Compound & Symmetry & System & experimental value & Method & Result \\
\hline
tetragonal zircon BiVO4 & - & (001)-plane biaxial strain: +2.25% & unstrained BiVO4 (I41/amd): volume = 14.63 Å³/atom (diffraction) & DFT-HSE06 & average volume per atom 14.7 Å3/atom \\
GePb2Si2C4Sn & P1 & - & - & r²SCANh & calculated E_g 1.26 eV \\